{"compound": "GaAl2P3", "space_group": "I-4m2, #119", "method": "PET-MAD-S 1.6 (machine-learned potential)", "mean lattice thermal conductivity at 300 K [W/(m K)]": 46.69, "lattice thermal conductivity across the c axis at 300 K [W/(m K)]": 53.32, "mean lattice thermal conductivity at 300 K with a single isotope of each element [W/(m K)]": 47.72}
{"compound": "CaZn2P2", "space_group": "P-3m1, #164", "method": "PET-MAD-S 1.6+D3(BJ) (machine-learned potential)", "mean lattice thermal conductivity at 300 K [W/(m K)]": 7.395, "lattice thermal conductivity across the c axis at 300 K [W/(m K)]": 8.103, "lattice thermal conductivity along the c axis at 300 K [W/(m K)]": 5.979, "mean lattice thermal conductivity at 300 K with a single isotope of each element [W/(m K)]": 7.716, "observed": "thermal conductivity = 3.3 W/(m K) (295 K, experimental lattice thermal conductivity)"}
{"compound": "wurtzite GaP", "method": "PET-OMat-S+D3(BJ) (machine-learned potential)", "mean lattice thermal conductivity at 300 K [W/(m K)]": 107.6, "lattice thermal conductivity across the c axis at 300 K [W/(m K)]": 111.8, "lattice thermal conductivity along the c axis at 300 K [W/(m K)]": 99.13, "mean lattice thermal conductivity at 300 K with a single isotope of each element [W/(m K)]": 119.0, "observed": "GaP (F-43m): thermal conductivity = 110 W/(m K) (300 K), thermal conductivity = 100 W/(m K) (300 K); GaP (zincblende, F-43m): thermal conductivity = 77 W/(m K) (298 K)"}
{"compound": "spinel Zn2SiO4", "method": "PET-OMat-S (machine-learned potential)", "mean lattice thermal conductivity at 300 K [W/(m K)]": 6.857, "mean lattice thermal conductivity at 300 K with a single isotope of each element [W/(m K)]": 6.993}
{"compound": "BeZnSeTe", "space_group": "P3m1", "system": "+1.5% biaxial strain in the (0001) plane", "method": "PET-MAD-S 1.6 (machine-learned potential)", "mean lattice thermal conductivity at 300 K [W/(m K)]": 17.65, "lattice thermal conductivity across the c axis at 300 K [W/(m K)]": 18.54, "lattice thermal conductivity along the c axis at 300 K [W/(m K)]": 15.87, "mean lattice thermal conductivity at 300 K with a single isotope of each element [W/(m K)]": 18.89}
{"compound": "zincblende AlP", "method": "DFT (PBEsol)", "mean lattice thermal conductivity at 300 K [W/(m K)]": 87.37, "mean lattice thermal conductivity at 300 K with a single isotope of each element [W/(m K)]": 87.37, "observed": "thermal conductivity = 92 W/(m K) (cubic)"}
{"compound": "cubic ZnS", "method": "PET-MAD-S 1.6 (machine-learned potential)", "mean lattice thermal conductivity at 300 K [W/(m K)]": 43.66, "mean lattice thermal conductivity at 300 K with a single isotope of each element [W/(m K)]": 50.29, "observed": "thermal conductivity = 26.6 W/(m K) (sphalerite, single crystal, 273 K)"}
{"compound": "tetragonal PbTiO3", "space_group": "P4mm", "method": "DFT (PBEsol)", "remark": "doubtful", "mean lattice thermal conductivity at 300 K [W/(m K)]": 4.798, "lattice thermal conductivity across the c axis at 300 K [W/(m K)]": 5.633, "lattice thermal conductivity along the c axis at 300 K [W/(m K)]": 3.127, "mean lattice thermal conductivity at 300 K with a single isotope of each element [W/(m K)]": 4.808, "observed": "thermal conductivity = 2 W/(m K) (single crystal)"}
{"compound": "GaBPSb", "space_group": "P3m1, #156", "system": "at p = 6 GPa", "method": "PET-OMAD-S (machine-learned potential)", "mean lattice thermal conductivity at 300 K [W/(m K)]": 53.18, "lattice thermal conductivity across the c axis at 300 K [W/(m K)]": 59.46, "lattice thermal conductivity along the c axis at 300 K [W/(m K)]": 40.63, "mean lattice thermal conductivity at 300 K with a single isotope of each element [W/(m K)]": 55.57}
{"compound": "CaCd2P2", "space_group": "P-3m1, #164", "method": "PET-MAD-S 1.6 (machine-learned potential)", "mean lattice thermal conductivity at 300 K [W/(m K)]": 3.484, "lattice thermal conductivity across the c axis at 300 K [W/(m K)]": 3.692, "lattice thermal conductivity along the c axis at 300 K [W/(m K)]": 3.070, "mean lattice thermal conductivity at 300 K with a single isotope of each element [W/(m K)]": 3.544}
{"compound": "B1 BaSe", "method": "DFT (PBEsol)", "mean lattice thermal conductivity at 300 K [W/(m K)]": 8.192, "mean lattice thermal conductivity at 300 K with a single isotope of each element [W/(m K)]": 8.403}
{"compound": "RbBiS2", "space_group": "R-3m, #166", "method": "PET-MAD-S 1.6 (machine-learned potential)", "mean lattice thermal conductivity at 300 K [W/(m K)]": 1.354, "lattice thermal conductivity across the c axis at 300 K [W/(m K)]": 1.479, "lattice thermal conductivity along the c axis at 300 K [W/(m K)]": 1.104, "mean lattice thermal conductivity at 300 K with a single isotope of each element [W/(m K)]": 1.355}